Calculated properties

compound  space group  case  method  remark  result  observed
rutile iridium(IV) oxide  -  -  DFT-r2SCAN  -  lattice constant a 4.487 Å; lattice constant c 3.162 Å; density 11.70 g/cm³; mean distance to the nearest neighbour 1.958 Å; shortest distance from Ir to its first shell of neighbours 1.958 Å; longest distance from Ir to its first shell of neighbours 1.994 Å  a = 4.49, c = 3.14 Å (rutile), density 11.7 g/cm³ (tetragonal, 298 K)
Sc2Nb2Fe2SiGe3  Cm  +0.75% biaxial strain in the (100) plane  DFT-r2SCAN  -  lattice constant a 9.926 Å; lattice constant b 3.841 Å; lattice constant c 9.494 Å; density 6.594 g/cm³; mean distance to the nearest neighbour 2.451 Å; shortest distance from Si to its first shell of neighbours 2.239 Å  -
Ag₂CeK₂S₄  C2/m  -3% uniaxial strain parallel to [001]  DFT-r2SCAN  -  lattice constant a 14.99 Å; lattice constant b 4.155 Å; lattice constant c 7.419 Å; density 4.296 g/cm³; mean distance to the nearest neighbour 2.698 Å; shortest distance from Ce to its first shell of neighbours 2.768 Å  -
BiCs₃CuRb₂Sb  R3m  -  DFT-HSE06  -  lattice constant a 6.426 Å; lattice constant c 29.59 Å; density 4.537 g/cm³; mean distance to the nearest neighbour 3.351 Å; shortest distance from Bi to its first shell of neighbours 2.610 Å; longest distance from Bi to its first shell of neighbours 2.610 Å  -
Fe₅S₈V  Pm  -  DFT-r2SCAN  -  lattice constant a 8.715 Å; lattice constant b 3.218 Å; lattice constant c 8.797 Å; density 4.488 g/cm³; mean distance to the nearest neighbour 2.198 Å; β of the conventional cell 118.4 °  -
CaAs  P-62m  -  DFT-r2SCAN  -  lattice constant a 7.871 Å; lattice constant c 5.926 Å; density 3.604 g/cm³; mean distance to the nearest neighbour 2.773 Å; shortest distance from Ca to another atom 2.986 Å  a = 7.858, c = 5.921 Å (diffraction)
BiHfZn  I4/mmm  -  DFT-r2SCAN  -  lattice constant a 4.341 Å; lattice constant c 14.22 Å; density 11.23 g/cm³; mean distance to the nearest neighbour 2.912 Å; shortest distance from Hf to its first shell of neighbours 2.905 Å; longest distance from Hf to its first shell of neighbours 3.129 Å  -
MgHg4Zn2Te7  Imm2  -  DFT-r2SCAN  -  lattice constant a 4.533 Å; lattice constant b 4.539 Å; lattice constant c 45.16 Å; density 6.615 g/cm³; mean distance to the nearest neighbour 2.760 Å  -
FeRh₂S₄  P-1  +2% uniaxial strain parallel to [001]  DFT-PBEsol  -  lattice constant a 3.408 Å; lattice constant b 5.986 Å; lattice constant c 6.118 Å; density 6.256 g/cm³; mean distance to the nearest neighbour 2.296 Å; shortest distance from S to its first shell of neighbours 2.296 Å  -
Zr2SiC  P63/mmc  +0.5% biaxial strain in the (0001) plane  DFT-r2SCAN  -  lattice constant a 3.341 Å; lattice constant c 13.51 Å; density 5.659 g/cm³; mean distance to the nearest neighbour 2.450 Å; shortest distance from C to its first shell of neighbours 2.319 Å; longest distance from C to its first shell of neighbours 2.319 Å  -
C₂GaGeV₄  P-6m2  -  DFT-r2SCAN  -  lattice constant a 2.962 Å; lattice constant c 12.40 Å; density 6.524 g/cm³; mean distance to the nearest neighbour 2.178 Å  -
F₂OSb₂Sr₂Ti₂  I4/mmm  (001) plane strained biaxially by +1%  DFT-r2SCAN  -  lattice constant a 4.146 Å; lattice constant c 20.85 Å; density 5.266 g/cm³; mean distance to the nearest neighbour 2.439 Å; shortest distance from F to its first shell of neighbours 2.492 Å; longest distance from F to its first shell of neighbours 2.492 Å  unstrained F2OSb2Sr2Ti2 (I4/mmm): a = 4.109 Å
Mo₂Se₃Te₅W₂  Cm  at 8 GPa  r²SCAN+rVV10  -  lattice constant a 26.46 Å; lattice constant b 3.362 Å; lattice constant c 5.818 Å; density 9.435 g/cm³; mean distance to the nearest neighbour 2.584 Å; shortest distance from Mo to its first shell of neighbours 2.521 Å  -
AsCsCu  C2/m  (100) plane strained biaxially by -1%  DFT-r2SCAN  -  lattice constant a 14.16 Å; lattice constant b 4.126 Å; lattice constant c 6.678 Å; density 4.844 g/cm³; strain normal to the (100) plane 0.758 %  -
NbRh  Pmma  -  DFT-r2SCAN  -  lattice constant a 13.68 Å; lattice constant b 2.842 Å; lattice constant c 4.826 Å; density 10.39 g/cm³; mean distance to the nearest neighbour 2.755 Å  -
FKNi₄O₅  Cmmm  -  PBE+U  -  lattice constant a 5.495 Å; lattice constant b 5.564 Å; lattice constant c 8.354 Å  -
AuCo₂Sn  P4/mmm  -  DFT-PBEsol  -  lattice constant a 3.993 Å; lattice constant c 3.521 Å; density 12.83 g/cm³; mean distance to the nearest neighbour 2.662 Å; shortest distance from Au to its first shell of neighbours 2.662 Å; longest distance from Au to its first shell of neighbours 2.823 Å  -
BiO₅Tl₂  C2/c  -  DFT-r2SCAN  -  lattice constant a 11.54 Å; lattice constant b 5.796 Å; lattice constant c 7.805 Å; density 9.487 g/cm³; mean distance to the nearest neighbour 2.191 Å; β of the conventional cell 110.6 °  -
Sb₂Te₃ (diantimony tritelluride)  R-3c  -2% uniaxial strain parallel to [1-100]  DFT-r2SCAN  -  lattice constant a 7.699 Å; lattice constant c 21.89 Å; density 5.327 g/cm³; mean distance to the nearest neighbour 2.874 Å; longest distance from Sb to its first shell of neighbours 3.521 Å; mean transverse strain 4.848 %  unstrained Sb2Te3 (rhombohedral, R-3m): density 6.5 g/cm³
ClPTa  Cm  (001) plane strained biaxially by -1%  r²SCAN+D3(BJ)  -  lattice constant a 16.18 Å; lattice constant b 3.289 Å; lattice constant c 6.665 Å; density 7.315 g/cm³; mean distance to the nearest neighbour 2.414 Å; shortest distance from Ta to its first shell of neighbours 2.405 Å  -
CdHgSeTe  Pmm2  +3% biaxial strain in the (010) plane  DFT-r2SCAN  -  lattice constant a 4.650 Å; lattice constant b 4.400 Å; lattice constant c 6.520 Å; density 6.467 g/cm³; mean distance to the nearest neighbour 2.749 Å; shortest distance from Hg to its first shell of neighbours 2.763 Å  -
C₄H₃BrN₂  P2₁/c  at 3 GPa  r²SCAN+D3(BJ)  -  lattice constant a 5.929 Å; lattice constant b 11.88 Å; lattice constant c 6.477 Å; density 2.535 g/cm³; mean distance to the nearest neighbour 1.242 Å; shortest distance from H to its first shell of neighbours 1.081 Å  C4H3BrN2 (P21/c): a = 6.137 Å (single crystal, 193 K, single-crystal X-ray diffraction, on the paper's own axes)
S₆SnTaTi  R3  -  r²SCAN+D3(BJ)  -  lattice constant a 6.189 Å; lattice constant c 17.25 Å; density 4.699 g/cm³; mean distance to the nearest neighbour 2.428 Å; shortest distance from S to its first shell of neighbours 2.408 Å; longest distance from S to its first shell of neighbours 2.604 Å  -
ZrS₃ (zirconium trisulphide)  P2₁/m  -2.25% uniaxial strain parallel to [001]  HSE06+D3  -  lattice constant a 5.131 Å; lattice constant b 3.626 Å; lattice constant c 8.956 Å; density 3.757 g/cm³; mean distance to the nearest neighbour 2.319 Å; shortest distance from Zr to its first shell of neighbours 2.592 Å  ZrS3 (P21/m): a = 5.111, b = 3.618, c = 8.973 Å (powder XRD at room temperature, on the paper's own axes); unstrained ZrS3 (monoclinic, P21/m): density 3.66 g/cm³ (298 K)
Ag₂O₄Sc  I4₁/a  (001) plane strained biaxially by +2%  DFT-r2SCAN  -  lattice constant a 5.859 Å; lattice constant c 9.652 Å; density 6.509 g/cm³; mean distance to the nearest neighbour 2.110 Å; shortest distance from O to its first shell of neighbours 2.085 Å; longest distance from O to its first shell of neighbours 2.316 Å  -
C₂H₃P  Cmc2₁  -  HSE06+D3  doubtful: two programs disagree under rVV10  lattice constant a 6.560 Å; lattice constant b 5.765 Å  -
Co2AgS4  Fd-3m  at 7.5 GPa  DFT-r2SCAN  -  lattice constant a 9.513 Å; density 5.462 g/cm³; mean distance to the nearest neighbour 2.241 Å; shortest distance from S to its first shell of neighbours 2.223 Å; longest distance from S to its first shell of neighbours 2.351 Å; change in volume -5.655 %  -
Ag4Al3GaTe8  Cm  -4.5% uniaxial strain along [001]  DFT-r2SCAN  -  lattice constant a 12.91 Å; lattice constant b 8.891 Å; lattice constant c 8.504 Å; density 5.453 g/cm³; mean distance to the nearest neighbour 2.604 Å; shortest distance from Ag to its first shell of neighbours 2.719 Å  -
Ga₄Rh₂Zr₃  P-6  at 16 GPa  DFT-r2SCAN  -  lattice constant a 6.752 Å; lattice constant c 3.579 Å; density 8.912 g/cm³; mean distance to the nearest neighbour 2.577 Å; shortest distance from Zr to its first shell of neighbours 2.701 Å; longest distance from Zr to its first shell of neighbours 2.997 Å  -
As₂C₂F₁₂N₂Te₄  P2₁/c  at 2 GPa  r²SCAN+D3(BJ)  -  lattice constant a 6.247 Å; lattice constant b 10.14 Å; lattice constant c 12.59 Å; density 4.233 g/cm³; mean distance to the nearest neighbour 1.799 Å; shortest distance from C to its first shell of neighbours 1.155 Å  -
Ag₄AsBi₂PSr₄  P3m1  -  DFT-r2SCAN  -  lattice constant a 4.710 Å; lattice constant c 17.06 Å; density 6.614 g/cm³; mean distance to the nearest neighbour 2.938 Å  -
KLiZnO2  C2/m  -  DFT-r2SCAN  -  lattice constant a 10.77 Å; lattice constant b 3.335 Å; lattice constant c 8.205 Å; density 3.736 g/cm³; mean distance to the nearest neighbour 2.117 Å; β of the conventional cell 120.0 °  -